At the r²SCANh level, a neutral missing O atom (v_O) (site 1 of 2) in tetragonal KNaWO2F4 (P4/nmm) (36-atom host supercell) (remark: doubtful) shows a calculated max. energy gap near EF of 1.621 eV, a net spin magnetization integrated over the cell of 0.500 μ_B and a largest atomic spin magnetic moment of 0.434 μ_B.

According to LDA, a neutral K vacancy (13-fold site) in K5AgO2Cl2 (Cmmm) (30-atom cell) has a calculated max. energy gap near EF of 1.881 eV and a calculated energy separation between the highest filled and lowest empty states of 0.000 eV.

At the r2SCAN level, an Au substitutional on Sn (Au_Sn) in hexagonal BaSn3O4 (P-62c) (substitution level 1/12) shows a calculated max. energy gap near EF of 2.095 eV and a calculated energy separation between the highest filled and lowest empty states of 0.000 eV.

According to HSEsol, tetragonal Ba3Sc2Cu2O5S2 (I4/mmm) has a calculated max. energy gap near EF of 2.901 eV and a calculated energy separation between the highest filled and lowest empty states of 2.901 eV. As measured, it has a band gap of 3.27 eV (powder, diffuse reflectance).

At the HSE06 level, a Ga substitutional on Sn (Ga_Sn) in monoclinic ordered CaSn0.5Ge0.5Te2 (P2/m) (substitution level 1/4) (remark: doubtful: a missing or small moment may come from starting with too little spin, or none) shows a calculated max. energy gap near EF of 1.273 eV and a calculated energy separation between the highest filled and lowest empty states of 0.000 eV.

At the rSCAN level, a neutral missing O atom (v_O) (next to 2 H) in kieserite-type H2NiSeO5 (36-atom host supercell) shows a calculated max. energy gap near EF of 2.124 eV and a calculated energy separation between the highest filled and lowest empty states of 2.124 eV.

According to PBEsol, a S substitutional on P (S_P) in monoclinic GaAl2PSb2 (Cm) (substitution level 1/6) has a calculated max. energy gap near EF of 0.583 eV and a calculated energy separation between the highest filled and lowest empty states of 0.000 eV.

At the r2SCAN level, a Ga substitutional on Hg (Ga_Hg) in trigonal Mg3Cd2HgS6 (P3m1) (substitution level 1/4) (remark: doubtful: the moment doesn't fit the electron count, so bands are partly filled on this k-mesh) shows a calculated max. energy gap near EF of 1.548 eV and a calculated energy separation between the highest filled and lowest empty states of 0.000 eV.

According to HSE06, a neutral Sb-on-Al antisite (site 2 of 2) in GaAl3Sb4 (Pmm2) (32-atom cell) (remark: doubtful) has a calculated max. energy gap near EF of 0.401 eV.

According to PBEsol, a S substitutional on Se (S_Se) in monoclinic CdInGaSe2Te2 (C2) (substitution level 1/10) has a calculated max. energy gap near EF of 0.903 eV and a calculated energy separation between the highest filled and lowest empty states of 0.903 eV.

At the r2SCAN level, a neutral O interstitial (O_i) in B-tantala (C2/c) (28-atom host supercell) shows a calculated max. energy gap near EF of 3.315 eV and a calculated energy separation between the highest filled and lowest empty states of 3.315 eV. Experiment gives undoped Ta2O5 (phase not stated) a band gap of 3.9 eV.

At the vdW-DF2 level, a Te substitutional on S (Te_S) (site 5 of 5) in trigonal HgZn5S5Se (P3m1) (substitution level 1/20) shows a calculated max. energy gap near EF of 0.840 eV and a calculated energy separation between the highest filled and lowest empty states of 0.840 eV.

At the CAM-B3LYP level, a neutral Zr interstitial (Zr_i) in rhombohedral SnZrO3 (R-3) (40-atom host supercell) shows a calculated max. energy gap near EF of 3.637 eV and a calculated energy separation between the highest filled and lowest empty states of 3.637 eV.

At the HSE06 level, a Ge substitutional on As (Ge_As) (site 3 of 4) in rhombohedral InGa2Al3As6 (R3) (substitution level 1/24) shows a calculated max. energy gap near EF of 1.432 eV and a calculated energy separation between the highest filled and lowest empty states of 0.000 eV.

According to HLE17, a Cl substitutional on Te (Cl_Te) (next to 3 In) in monoclinic AgIn2Te3I (Cm) (doped with 16.7% chlorine) has a calculated max. energy gap near EF of 0.547 eV and a calculated energy separation between the highest filled and lowest empty states of 0.000 eV.

At the HSEsol level, a neutral Te vacancy in Ca2TeO5 (C2/c) (32-atom cell) shows a calculated max. energy gap near EF of 2.704 eV, a calculated energy separation between the highest filled and lowest empty states of 2.704 eV, a net spin magnetization integrated over the cell of 2 μ_B and a largest atomic spin magnetic moment of 0.558 μ_B.

According to r2SCAN, Sn substituting for Al (site 2 of 3) in Al3P2As (Cmc21) (1 in 36) has a calculated max. energy gap near EF of 1.874 eV and a calculated energy separation between the highest filled and lowest empty states of 0.000 eV.

At the DD-PBE0 level, a Nb substitutional on Bi (Nb_Bi) in eulytite (bismuth orthosilicate) (substitution level 1/8) (remark: doubtful) shows a calculated max. energy gap near EF of 2.626 eV. As measured, undoped Bi4Si3O12 (I-43d) has an optical gap of 4.35 eV (single crystal, transmission cut-off wavelength).

At the PBEsol level, a neutral K interstitial (K_i) in rhombohedral K4CdBr6 (R-3c) (44-atom host supercell) (remark: doubtful: the moment doesn't fit the electron count, so bands are partly filled on this k-mesh) shows a calculated max. energy gap near EF of 2.852 eV and a calculated energy separation between the highest filled and lowest empty states of 0.000 eV.

At the r2SCAN level, an Au substitutional on Mg (Au_Mg) in orthorhombic barium magnesium fluoride (BaMgF4) (Cmcm) (substitution level 1/4) (remark: doubtful) shows a calculated max. energy gap near EF of 2.553 eV. In the lab, undoped BaMgF4 (Cmc21) shows an optical gap of 9.5 eV (absorption onset from transmission and excitation spectra).

According to HSE06, an As substitutional on Se (As_Se) in orthorhombic Mg2ZnSSe2 (Cmc2_1) (substitution level 1/16) has a calculated max. energy gap near EF of 1.786 eV, a calculated energy separation between the highest filled and lowest empty states of 1.325 eV, a net spin magnetization integrated over the cell of 1 μ_B and a largest atomic spin magnetic moment of 0.379 μ_B.

According to evGW@r²SCAN, α-B (R-3m) has a calculated max. energy gap near EF of 2.098 eV and a calculated energy separation between the highest filled and lowest empty states of 2.098 eV. Experimentally, B (phase not stated) has a band gap of 1.56 eV (indirect, extrapolated to 0 K, optical absorption).

According to DD-r²SCANH, a P substitutional on N (P_N) (next to 1 Al and 3 Ga) in trigonal InGa3Al2N6 (P31m) (substitution level 1/18) has a calculated max. energy gap near EF of 3.322 eV and a calculated energy separation between the highest filled and lowest empty states of 3.322 eV.

According to HSE06, Hg substituting for Ag (5-fold site) in Ag2HPO4 (P3112) (1 in 6) has a calculated max. energy gap near EF of 2.094 eV and a calculated energy separation between the highest filled and lowest empty states of 0.000 eV.

At the r²SCANh level, Ga2Al5PAs6 (Cm) shows a calculated max. energy gap near EF of 2.191 eV and a calculated energy separation between the highest filled and lowest empty states of 2.191 eV.

According to B3PW91, a neutral Na antisite on the La site (Na_La) (site 1 of 2) in rhombohedral NaLa2TaO6 (R3) (30-atom host supercell) (remark: doubtful: the cell, or its vacuum, may be too small for this result) has a calculated max. energy gap near EF of 3.140 eV, a calculated energy separation between the highest filled and lowest empty states of 2.352 eV and a largest atomic spin magnetic moment of 0.598 μ_B.

At the DD-RSH-CAM level, a Rb substitutional on Ba (Rb_Ba) (6-fold site) in monoclinic Ba3MoO6 (P2_1/c) (substitution level 1/12) shows a calculated max. energy gap near EF of 1.592 eV, a calculated energy separation between the highest filled and lowest empty states of 1.310 eV, a net spin magnetization integrated over the cell of 1 μ_B and a largest atomic spin magnetic moment of 0.476 μ_B.

At the HSE06 level, a Te substitutional on S (Te_S) in orthorhombic AgPS (Pnma) (substitution level 1/8) shows a calculated max. energy gap near EF of 0.559 eV and a calculated energy separation between the highest filled and lowest empty states of 0.559 eV.

According to r2SCAN, orthorhombic Li5NBr2 (Immm) has a calculated max. energy gap near EF of 2.734 eV and a calculated energy separation between the highest filled and lowest empty states of 2.734 eV.

According to HSE06, a Sb substitutional on Pb (Sb_Pb) in cubic PbHg3Te4 (P-43m) (substitution level 1/4) (remark: doubtful) has a calculated max. energy gap near EF of 0.448 eV and a calculated energy separation between the highest filled and lowest empty states of 0.000 eV.

According to HSE06, a neutral Sb antisite on the As site (Sb_As) (site 3 of 5) in monoclinic ordered Ga0.25Al0.75As0.625Sb0.375 (Cm) (48-atom host supercell) has a calculated max. energy gap near EF of 0.823 eV and a calculated energy separation between the highest filled and lowest empty states of 0.823 eV.

According to HSE06, Er substituting for Ca in CaF2 (Pnma) (1 in 8) (remark: doubtful) has a calculated max. energy gap near EF of 1.796 eV. When undoped CaF2 (Fm-3m) is measured, the band gap is 12.0 eV (approximate value).